First-principles data

Calculations on the Pb_In defect (site 3 of 3) in ordered In0.75Ga0.25P0.5As0.5 (No. 115) (1 in 12) with DD-r2SCANH yield a computed maximum bandgap in the neighbourhood of the Fermi energy of 0.341 eV and a computed electronic gap between occupied and empty levels of 0.000 eV. Calculations on Ag substituting for Cu in 2H-CuAlO2 (P63/mmc) (1 in 8) with HSE06 yield a computed maximum bandgap in the neighbourhood of the Fermi energy of 3.287 eV and a computed electronic gap between occupied and empty levels of 3.287 eV. Experimentally, KLaS2 (R-3m) has a band gap of 3.82 eV (doped, band edge in photoluminescence excitation). Calculations on the Bi_La defect in KLaS2 (No. 166) (1 in 7) with TASK yield a computed maximum bandgap in the neighbourhood of the Fermi energy of 3.998 eV and a computed electronic gap between occupied and empty levels of 3.998 eV. With mBEEF, we obtain for Mg2Hg3Zn2Te7 (No. 1) a computed maximum bandgap in the neighbourhood of the Fermi energy of 0.761 eV and a computed electronic gap between occupied and empty levels of 0.761 eV. Experiment gives undoped InGaZnO4 (phase not stated) a band gap of 3.4 eV. Calculations on Be substituting for Ga in InGaZnO4 (R3m) (1 in 4) with B1WC yield a computed maximum bandgap in the neighbourhood of the Fermi energy of 1.499 eV, a computed electronic gap between occupied and empty levels of 1.290 eV, a total magnetization of the cell of 1 μ_B and a highest spin moment of any atom of 0.655 μ_B. With HSE06, we obtain for RbInMo2O8 (No. 164) a computed maximum bandgap in the neighbourhood of the Fermi energy of 5.707 eV and a computed electronic gap between occupied and empty levels of 5.707 eV. With r2SCAN, we obtain for a neutral Cu interstitial in K2CoV2O7 (P-421m) (24-atom cell) a computed maximum bandgap in the neighbourhood of the Fermi energy of 0.988 eV and a computed electronic gap between occupied and empty levels of 0.162 eV. Experiment gives InAs (wurtzite, P63mc) a band gap of 0.44 eV (nanostructure, 300 K, polarized photocurrent spectroscopy). With B3LYP, we obtain for the Ga_In defect in 2H-InAs (1 in 18) a computed maximum bandgap in the neighbourhood of the Fermi energy of 0.324 eV and a computed electronic gap between occupied and empty levels of 0.324 eV. Calculations on the neutral V_S defect (next to 2 Al, 1 Cd and 1 Cu) in CuCdAlS3 (No. 8) (36-atom cell) with DD-r2SCANH yield a computed maximum bandgap in the neighbourhood of the Fermi energy of 1.720 eV and a computed electronic gap between occupied and empty levels of 1.720 eV. With HSE06, we obtain for the Cl_O defect (5-fold site) in Ba3SrTa2O9 (No. 176) (1 in 18) a computed maximum bandgap in the neighbourhood of the Fermi energy of 3.872 eV, a computed electronic gap between occupied and empty levels of 1.302 eV, a total magnetization of the cell of 1 μ_B and a highest spin moment of any atom of 0.183 μ_B. With vdW-DF, we obtain for the Al_In defect in InFeB2O6 (No. 148) (1 in 4) (remark: not the ground state) a computed maximum bandgap in the neighbourhood of the Fermi energy of 0.549 eV and a computed electronic gap between occupied and empty levels of 0.549 eV. As measured, Ga2Te5 (I4/m) has a smallest direct gap of 1.36 eV (film, optical absorption corrected for scattering). With SCAN+rVV10, we obtain for Hg substituting for Ga in Ga2Te5 (I4/m) (1 in 16) a computed maximum bandgap in the neighbourhood of the Fermi energy of 1.128 eV and a computed electronic gap between occupied and empty levels of 0.000 eV.